Calculated properties

## ScAlN₂ (#156), constrained to the InAlN₂ lattice
DFT-PBEsol results
ε(0): 12.1

## Sr₂BiTaO₆ (#148)
DFT-PBEsol results
ε(0): 121.8

## Tl₂SiF₆ (#225)
DFT-PBEsol results
ε(0): 14.9

## MgZn3O4 (Amm2)
DFT-PBEsol results
remark: doubtful
ε(0): 8.9

## CaF₂ (#62)
DFT-PBE results
ε(0): 13.1
experiment: CaF2 (fluorite, Fm-3m): static permittivity = 6.483 (15 K, TE011 dielectric resonator)

## LiIO₃ (#173), biaxial ε∥ = -1%, (0001) plane
DFT-PBE results
ε(0): 8.3
experiment: unstrained LiIO3 (P63): static permittivity = 6.6 (for longitudinal-wave transducer element)

## LaYO3 (P3m1)
DFT-PBEsol results
ε(0): 21.7
experiment: LaYO3 (Pnma): static permittivity = 29 (film, La2O3 and Y2O3 combined 1:1)

## ScSbSe₂Te (#160)
PBE+D3(BJ) results
remark: doubtful
ε(0): 39.3

## tetragonal HfO₂, biaxial ε∥ = -1%, (001) plane
DFT-PBE results
remark: doubtful
ε(0): 84.3
experiment: HfO2 (phase not stated): static permittivity = 25 (gate dielectric)

## alpha-Li₃N, (0001) biaxial strain, ε∥ = +2%, ε⊥ = 0
DFT-PBEsol results
remark: doubtful
ε(0): 11.8
experiment: unstrained Li3N (P6/mmm): static permittivity = 10.5 (in the basal plane, infrared reflectivity)

## CuScO₂ (#194), constrained to the CuGaO₂ lattice
DFT-PBE results
ε(0): 12.2

## hexagonal HgO
PBE+D3(BJ) results
ε(0): 12.2
experiment: HgO (Pnma): static permittivity = 12.6 (298 K, red form, at 100 kHz)